First-principles data

r2SCAN+rVV10, from the Fermi surface gives hexagonal AsBeHf in P-6m2 a directionally averaged Drude plasma energy of 7.01 eV.
r2SCAN, from the Fermi surface predicts that orthorhombic ScTe<sub>2</sub>Y in Pmma has a directionally averaged Drude plasma energy of 2.95 eV.
r2SCAN, from the Fermi surface gives Cu9Au5 in R-3m a directionally averaged Drude plasma energy of 6.79 eV.
r2SCAN, from the Fermi surface predicts that rhombohedral F<sub>3</sub>O<sub>3</sub>TaW in R3m has a directionally averaged Drude plasma energy of 2.61 eV.
r2SCAN+rVV10, from the Fermi surface predicts that Li5Ir4F in R-3m has a directionally averaged Drude plasma energy of 6.80 eV.
r2SCAN, from the Fermi surface gives orthorhombic OsPr<sub>5</sub>Tl<sub>2</sub> in Pbam a directionally averaged Drude plasma energy of 2.34 eV.
r2SCAN+rVV10, from the Fermi surface predicts that hexagonal tantalum monocarbide in P6<sub>3</sub>/mmc has a directionally averaged Drude plasma energy of 3.81 eV. Experimentally, TaC (Fm-3m) has a plasma energy of 7.9 eV (fit to optical phase data).
r2SCAN+rVV10, from the Fermi surface predicts that trigonal CuPt<sub>2</sub>Sn<sub>2</sub> in P-3m1 has a directionally averaged Drude plasma energy of 5.15 eV.
r2SCAN, from the Fermi surface predicts that cubic FeTcV<sub>2</sub> in Fm-3m has a directionally averaged Drude plasma energy of 5.19 eV.
r2SCAN, from the Fermi surface gives V2SiAs in P-6m2 a directionally averaged Drude plasma energy of 2.13 eV.
r2SCAN, from the Fermi surface predicts that orthorhombic CaCu<sub>4</sub>P<sub>2</sub> in Cmmm has a directionally averaged Drude plasma energy of 4.60 eV.
r2SCAN, from the Fermi surface gives tetragonal In<sub>3</sub>Sb<sub>2</sub>Sn<sub>3</sub> in P-4m2 a directionally averaged Drude plasma energy of 2.54 eV.
r2SCAN+rVV10, from the Fermi surface predicts that orthorhombic HgZn<sub>2</sub> in Cmcm has a directionally averaged Drude plasma energy of 7.47 eV.
r2SCAN+rVV10, from the Fermi surface predicts that orthorhombic Er<sub>11</sub>Ga<sub>2</sub>Si<sub>10</sub> in Immm has a directionally averaged Drude plasma energy of 3.31 eV.
r2SCAN, from the Fermi surface gives Hf3InN in Cmcm a directionally averaged Drude plasma energy of 3.79 eV.
r2SCAN, from the Fermi surface predicts that orthorhombic Ca<sub>2</sub>NiS in Cmcm has a directionally averaged Drude plasma energy of 2.12 eV.
r2SCAN+rVV10, from the Fermi surface predicts that rhombohedral Ba<sub>3</sub>Hf<sub>2</sub>KNb<sub>2</sub>O<sub>12</sub> in R-3m has a directionally averaged Drude plasma energy of 1.74 eV.
r2SCAN, from the Fermi surface gives hexagonal Sc<sub>4</sub>Zr<sub>5</sub> in P-6m2 a directionally averaged Drude plasma energy of 2.28 eV.
r2SCAN, from the Fermi surface gives orthorhombic RuTa<sub>4</sub>W in Cmmm a directionally averaged Drude plasma energy of 5.31 eV.
r2SCAN, from the Fermi surface predicts that rhombohedral C<sub>2</sub>HfTa in R-3m has a directionally averaged Drude plasma energy of 6.43 eV.
r2SCAN, from the Fermi surface gives Mo3Pd4 in R-3 a directionally averaged Drude plasma energy of 2.74 eV.
r2SCAN, from the Fermi surface gives orthorhombic Ho<sub>2</sub>Pt in Pnma a directionally averaged Drude plasma energy of 2.63 eV.
r2SCAN, from the Fermi surface gives tetragonal Al<sub>6</sub>HfTa in I4mm a directionally averaged Drude plasma energy of 4.54 eV.
r2SCAN, from the Fermi surface predicts that fluorite-type AuGa<sub>2</sub> has a directionally averaged Drude plasma energy of 7.81 eV.
r2SCAN, from the Fermi surface predicts that orthorhombic HNaPd<sub>3</sub> in Amm2 has a directionally averaged Drude plasma energy of 4.55 eV.
r2SCAN+rVV10, from the Fermi surface gives cubic barium hafnium niobium oxide (Ba2HfNbO6) in No. 225 a directionally averaged Drude plasma energy of 3.38 eV.
r2SCAN+rVV10, from the Fermi surface gives orthorhombic CdHgZn in Fmmm a directionally averaged Drude plasma energy of 7.67 eV.
r2SCAN, from the Fermi surface gives hexagonal C<sub>3</sub>Hf<sub>2</sub>Zr<sub>3</sub> in P6<sub>3</sub>/mmc a directionally averaged Drude plasma energy of 2.55 eV.
r2SCAN, from the Fermi surface predicts that hexagonal Pa<sub>3</sub>RhSn<sub>3</sub>Tc<sub>2</sub> in P-6 has a directionally averaged Drude plasma energy of 2.00 eV.
r2SCAN+rVV10, from the Fermi surface predicts that trigonal SbSn<sub>4</sub>Te<sub>7</sub> in P-3m1 has a directionally averaged Drude plasma energy of 2.53 eV.
r2SCAN, from the Fermi surface gives rhombohedral CLu<sub>2</sub>N in R-3m a directionally averaged Drude plasma energy of 4.70 eV.
r2SCAN, from the Fermi surface predicts that hexagonal AlB<sub>4</sub>Be in P6/mmm has a directionally averaged Drude plasma energy of 8.43 eV.